formula & space group & case & method & remark & result & experiment \\
\hline
(001) Co$_{2}$NiCu$_{2}$ surface & Immm, orthorhombic & 12.4 Å film & LDA & - & density of electronic states g(E) within roughly 0.2 eV on either side of the Fermi level 1.292 states/eV per atom; near-E$_{F}$ spin polarization -66.53 %; maximum local spin moment 1.738 μB & - \\
(100) CaBe$_{2}$Ge$_{2}$ surface & P4/nmm, tetragonal & 4.0 Å film & LDA & doubtful: the k-mesh, or the interpolation on it, may be too coarse & density of electronic states g(E) within roughly 0.2 eV on either side of the Fermi level 0.394 states/eV per atom & - \\
KBiTe2 & R-3m & As substituting for Te, under -0.8% of biaxial strain in the (0001) plane, 1 in 14 & LDA & - & net spin magnetization integrated over the cell 0.903 μB; maximum local spin moment 0.078 μB & - \\
LaPd$_{2}$Sb$_{2}$ & P4/nmm, tetragonal & - & PBE & - & lattice constant a 4.697 Å; c 10.60 Å; density 8.454 g/cm³; mean nearest-neighbour distance 2.822 Å; shortest nearest-neighbor distance 2.617 Å & a = 4.568, c = 10.266 Å (polycrystal) \\